We ran PBEsol+DMFT on K substituting for V in VPd3 (space group Pm-3m) (1 in 8) and found that its largest lasting moment of a d shell in the paramagnet is 1.701 μB and its largest instantaneous moment of a d shell is 2.453 μB.
When the Pd_Au defect (14-fold site) in Mg-Au-Cu compound Mg4Au3Cu (space group No. 166) (1 in 12) is calculated with WC (remark: doubtful: it includes the strain energy of another functional's geometry), the substitution energy is -0.22 eV.
When La2IrPd (space group Fm-3m) is calculated with r²SCAN+SOC, the density of states within about 0.2 eV of the Fermi level is 0.595 states/eV per atom and the mean Fermi velocity is 5.453 10⁵ m/s.
When ordered Hf1.75Ti0.25Ir (space group No. 8) (far pair) is calculated with DFT-PBEsol, the density of states within about 0.4 eV of the Fermi level is 0.725 states/eV per atom.
We ran DFT-PBEsol on the neutral Va_Rh defect in Ru-Rh-Co compound RuRh2Co (space group No. 123) (32-atom cell) and found that its density of states within about 0.4 eV of the Fermi level is 1.292 states/eV per atom, its spin polarisation near the Fermi level is -18.84 %, its net spin moment of the cell is 15.54 μB and its largest spin moment on one atom is 1.758 μB.
We ran DFT-r2SCAN on the Cd_Ag defect in cesium silver niobium sulfide (Cs2AgNbS4) (space group No. 2) (1 in 4) and found that its substitution energy is 0.62 eV.
When Ga substituting for Zn (site 2 of 2) in CdHgZn2Se4 (space group P1) (1 in 8) is calculated with DFT-PBEsol, the computed gap between filled and empty levels is 0.000 eV.
We ran DFT-r2SCAN on the Cl_P defect in barium manganese iron phosphide (BaMnFeP2) (space group No. 119) (1 in 10) (remark: doubtful) and found that its substitution energy is 0.66 eV.
We ran N12 on silver tin selenide (Ag4Sn2Se5) (space group No. 2) and found that its density of states within about 0.4 eV of the Fermi level is 0.488 states/eV per atom.
We ran optB88-vdW on Cs2CuAuCl6 (space group I4/mmm) and found that its mean electron mass is 0.57 m_e.
When the Tl_Hg defect in cesium potassium mercury antimonide (Cs2K2HgSb2) (space group No. 166) (1 in 4) is calculated with DFT-r2SCAN, the net spin moment of the cell is 0.926 μB and the largest spin moment on one atom is 0.087 μB.
When a neutral O interstitial in KSO4 (space group P-1) (24-atom cell) is calculated with RS-DDH, the computed widest gap near the Fermi level is 8.897 eV and the computed gap between filled and empty levels is 8.897 eV.
We ran DFT-HSE06 on the H_O defect in zirconium germanate (space group No. 141) (1 in 24) and found that its computed widest gap near the Fermi level is 3.454 eV, its computed gap between filled and empty levels is 0.977 eV, its net spin moment of the cell is 1 μB and its largest spin moment on one atom is 0.132 μB.
We ran DFT-HSE06 on the Ga_Mn defect in Ca-Mn-Bi compound CaMn2Bi2 (space group No. 164) (1 in 12) (remark: doubtful: the step to a band edge, which was taken from another method's bands, may not hold here) and found that its computed gap between filled and empty levels is 0.000 eV.
We ran DFT-PBEsol on the (001) facet of indium tin oxide (In2SnO5) (space group No. 63) (5.2 Å film) and found that its electron affinity is 4.85 eV.
We ran DFT-HSE06 on the (101) surface of Zr2TiGa2 (space group P4/mbm) (11.6 Å film) (remark: doubtful: it includes the strain energy of another functional's geometry) and found that its surface energy is 2.12 J/m2.
When the Sr-Ni-Pd-Sn compound Sr2Ni3Pd3Sn (space group No. 1) is calculated with BLYP, the volume is 20.0 Å³/atom.
We ran r²SCAN+D3(BJ)-ATM+SOC on the N_C defect in ordered Ta2Ga0.5Al0.5C (space group No. 187) (1 in 8) (remark: doubtful: it includes the strain energy of another functional's geometry) and found that its substitution energy is -0.35 eV.
When Sc4NS (space group No. 12) is calculated with PET-OMat-S (machine-learned potential), the volume is 18.5 Å³/atom.
When Ba2Mg3AlGe4 (space group P-4m2) is calculated with mBEEF, the density of states within about 0.4 eV of the Fermi level is 0.163 states/eV per atom.
When the (11-20) surface of SnSi3CGe3 (space group R3m) (9.6 Å film) is calculated with DFT-PBEsol, the density of states within about 0.2 eV of the Fermi level is 0.260 states/eV per atom.
We ran DFT-HSE06 on the (100) surface of ScAgTe2 (space group P-421m) (13.4 Å film) and found that its computed band gap is 1.16 eV.
When the P_Se defect (site 2 of 4) in ordered TaW0.5Mo0.5Se4 (space group No. 187) (1 in 32) is calculated with DFT-r2SCAN (remark: doubtful: the cells may differ in a second way, such as a distortion that only some of them made, so their differences needn't come from the stated change), the density of states within about 0.4 eV of the Fermi level is 0.397 states/eV per atom.
When the (0001) facet of Ca-Mg compound Ca3Mg4 (space group No. 176) (13.6 Å film) is calculated with DFT-PBEsol, the surface energy is 0.58 J/m2.
When a Hf4BiAsP2(11-20) slab (space group No. 187) (3.7 Å film) is calculated with DFT-PBEsol, the work function is 4.58 eV.
We ran TM on the (100) surface of CsCuBr3 (space group I4/mmm) (14.6 Å film) and found that its electron affinity is 5.64 eV.
When a neutral Al vacancy in AlBN2 (space group R3m) (64-atom cell, from the pure elements) is calculated with DFT-r2SCAN, the defect formation energy is 7.61 eV.
When the (110) facet of strontium ruthenium oxide (Sr2Ru3O8) (space group No. 12) (10.8 Å film) is calculated with HISS (remark: doubtful: this k-mesh is coarse for a metal), the electron affinity is 2.63 eV.
When the Rh-Ti compound Rh3Ti (space group No. 59) is calculated with DFT-r2SCAN, the volume is 14.1 Å³/atom. Experimentally, Rh3Ti (Pm-3m) has a volume of 13.96 Å³/atom (diffraction).
When the (110) surface of TiRuRhAl (space group F-43m) (10.6 Å film) is calculated with DFT-HSE06, the computed band gap is 0.00 eV.
When ordered HfS0.5Te1.5 (space group No. 6) is calculated with r²SCAN+D3(BJ), the lattice constant a is 6.705 Å, the lattice constant b is 3.881 Å and the lattice constant c is 6.720 Å.
We ran HSE06+D3(BJ) on a sheet of gold difluoride (space group No. 64) (2 layers) and found that its computed band gap is 0.00 eV.